We ran HSE06 on half-Heusler YPtSb (uniaxially strained by -2.25% along [111]) and found that its calculated minimum direct band gap is 0.709 eV. When unstrained YPtSb (F-43m) is measured, the band gap is 0.16 eV (high-temperature resistivity).